Simulation summary

Calculations on ordered In0.4Al0.6P (R3m, No. 160) with MACE-MPA-0 (machine-learned potential) yield a volume of 22.9 Å³/atom.

With DFT-PBEsol, we obtain for La5As4S (I4/mmm, No. 139) a volume of 27.7 Å³/atom.

With MACE-MPA-0 (machine-learned potential), we obtain for NbPtGe (Pnma, No. 62) a volume of 16.0 Å³/atom.

With DFT-r2SCAN, we obtain for B1 neodymium(III) nitride a volume of 16.7 Å³/atom. In the lab, it shows a volume of 16.90 Å³/atom (diffraction).